Simulation summary

Task: estimate the r²SCAN+rVV10 result for CsTl4Br5 (Immm).
Answer: average volume per atom 38.0 Å3/atom

Task: estimate the r²SCAN+rVV10 result for BaP2S8U (P4_2/mbc).
Answer: average volume per atom 25.4 Å3/atom

Q: What does r²SCAN give for Ba2NbVS6 (barium niobium vanadium sulfide) (C2/m)?
A: The average volume per atom is 23.1 Å3/atom.

Q: What does r²SCAN give for hexagonal Co7Th2?
A: The average volume per atom is 14.7 Å3/atom.
Experiment gives it a volume of 14.98 Å³/atom (diffraction).

Task: estimate the r²SCAN+rVV10 result for NaCa2YCl8 (sodium calcium yttrium chloride) (P2/m).
Answer: average volume per atom 27.0 Å3/atom

Task: estimate the r²SCAN result for intermetallic SrAcZn2 (Fm-3m).
Answer: average volume per atom 29.4 Å3/atom

Task: estimate the r²SCAN result for Cu5AuZnGa2 (Cmc21).
Answer: average volume per atom 13.6 Å3/atom

Task: estimate the r²SCAN+U result for Y4Mo4O11 (yttrium molybdenum oxide) (Pbam).
Answer: average volume per atom 13.2 Å3/atom
In experiments on it, the volume is 12.54 Å³/atom (293 K, diffraction).

Q: What does r²SCAN+rVV10 give for C8H9F8N4NiP (C2/c)?
A: The average volume per atom is 9.2 Å3/atom.

Task: estimate the r²SCAN result for intermetallic Ti2Au3Zn3 (R3m).
Answer: average volume per atom 15.8 Å3/atom

Task: estimate the r²SCAN result for In5Ga6 (C2/m).
Answer: average volume per atom 22.1 Å3/atom

Task: estimate the r²SCAN result for Hf2O13Pb4Sb2 (Imm2).
Answer: average volume per atom 14.4 Å3/atom

Task: estimate the r²SCAN result for Sc2CoP (scandium cobalt phosphide) (P2_1/m).
Answer: average volume per atom 16.4 Å3/atom

Task: estimate the r²SCAN result for Cs3Al2H9 (P63/mmc).
Answer: average volume per atom 18.0 Å3/atom

Task: estimate the r²SCAN result for intermetallic La5Ir2Cu (I4/mcm).
Answer: average volume per atom 27.8 Å3/atom

Q: What does r²SCAN give for Zr8Ti (I4/mmm)?
A: The average volume per atom is 22.6 Å3/atom.